Simulation summary

[PET-OMat-S (machine-learned potential)] MnSTe [F-43m]: polycrystalline longitudinal sound velocity = 3.932 km/s, transverse sound velocity v_t of the polycrystalline aggregate = 2.255 km/s, Debye temperature from elastic constants = 277.7 K
[MACE-MPA-0 (machine-learned potential)] Fe11Si5 [Pm-3m]: polycrystalline longitudinal sound velocity = 6.908 km/s, transverse sound velocity v_t of the polycrystalline aggregate = 3.712 km/s, Debye temperature from elastic constants = 555.9 K
[PET-MAD-S 1.6 (machine-learned potential)] Nb [Im-3m]: polycrystalline longitudinal sound velocity = 3.720 km/s, transverse sound velocity v_t of the polycrystalline aggregate = 0.964 km/s, Debye temperature from elastic constants = 124.4 K; vs lab value: longitudinal speed of sound = 4900 m/s (bcc), transverse speed of sound = 2.1 km/s (polycrystal, 293 K), Debye temperature = 277 K (from elastic constants, T to 0 K)
[r2SCAN] atokite (Pd3Sn): polycrystalline longitudinal sound velocity = 4.711 km/s, transverse sound velocity v_t of the polycrystalline aggregate = 2.347 km/s, Debye temperature from elastic constants = 310.5 K
[r2SCAN] ReNi7 [Fm-3m] (remark: doubtful): polycrystalline longitudinal sound velocity = 5.709 km/s, transverse sound velocity v_t of the polycrystalline aggregate = 2.916 km/s, Debye temperature from elastic constants = 436.7 K
[HSE06] NbMnIrAl [F-43m]: polycrystalline longitudinal sound velocity = 6.384 km/s, transverse sound velocity v_t of the polycrystalline aggregate = 3.696 km/s, Debye temperature from elastic constants = 506.8 K
[PBEsol] NaBe2Zn2P3 [R-3m], 100% unlike-species pairs, R-3m ordering: polycrystalline longitudinal sound velocity = 5.502 km/s, transverse sound velocity v_t of the polycrystalline aggregate = 2.960 km/s, Debye temperature from elastic constants = 387.8 K
[PET-OMat-S (machine-learned potential)] RuPd3 [Pm-3m]: polycrystalline longitudinal sound velocity = 4.887 km/s, transverse sound velocity v_t of the polycrystalline aggregate = 2.543 km/s, Debye temperature from elastic constants = 344.5 K
[MACE-MPA-0 (machine-learned potential)] Sc2Pt6B [Fm-3m] (remark: doubtful: the cell is unstable against strain in DFT): polycrystalline longitudinal sound velocity = 4.220 km/s, transverse sound velocity v_t of the polycrystalline aggregate = 1.782 km/s, Debye temperature from elastic constants = 241.3 K
[PBEsol] Co2AuSn [P4/mmm]: polycrystalline longitudinal sound velocity = 4.735 km/s, transverse sound velocity v_t of the polycrystalline aggregate = 2.443 km/s, Debye temperature from elastic constants = 337.6 K
[MACE-MPA-0 (machine-learned potential)] fcc Ir [Fm-3m]: polycrystalline longitudinal sound velocity = 5.808 km/s, transverse sound velocity v_t of the polycrystalline aggregate = 3.199 km/s, Debye temperature from elastic constants = 436.9 K; vs lab value: longitudinal speed of sound = 5.32 km/s (polycrystal), transverse speed of sound = 3050 m/s (fcc), Debye temperature = 425 K (A1)
[PET-OMAD-S (machine-learned potential)] W3Sn [Pm-3n]: polycrystalline longitudinal sound velocity = 4.824 km/s, transverse sound velocity v_t of the polycrystalline aggregate = 2.550 km/s, Debye temperature from elastic constants = 333.3 K